DFT results

HSE12s gives VCrB2 [Amm2] (at 2.5 GPa) a volume of 8 Å³/atom.
rSCAN gives VMoS2Se2 [P-6m2] (remark: doubtful: it includes the strain energy of another functional's geometry) a formation energy of -0.9 eV/atom.
r²SCAN predicts that B2 RuSi (-1.2% uniaxial strain along [111]) has a calculated band gap of 0.0 eV. In experiments on unstrained RuSi (P213), the band gap is 0.26 eV (electrical transport).
GGA-PBEsol gives CoPt4 [I4/m] a volume of 14 Å³/atom.
LAK predicts that InBNP [P3m1] has a volume of 14 Å³/atom.
r²SCAN predicts that EuPtSn2Si [I4mm] has a lowest optical phonon at the zone centre (negative if imaginary) of 66.20 cm⁻¹.
GGA-PBEsol gives Zr4TiAg [P4/mmm] a volume of 20 Å³/atom.
GGA-PBEsol predicts that Cu5Si [Cmmm] has an elastic Debye temperature of 393.2 K.
DFT-LDA predicts that BaSm2O3 [P-3m1] (on the lattice of BaLa2O3) has a calculated band gap of 0.0 eV.
SevenNet-0 (machine-learned potential) predicts that HfPtRhIn [F-43m] has a lowest optical phonon at the zone centre (negative if imaginary) of 54.26 cm⁻¹.
r2SCAN+SOC predicts that L12 Fe3Ga [Pm-3m] (-2% biaxial strain in the (001) plane) has a magnetic moment of 1.8 μB/atom.
GGA-PBEsol gives InAl3P2Sb2 [P-4m2] a volume of 26 Å³/atom.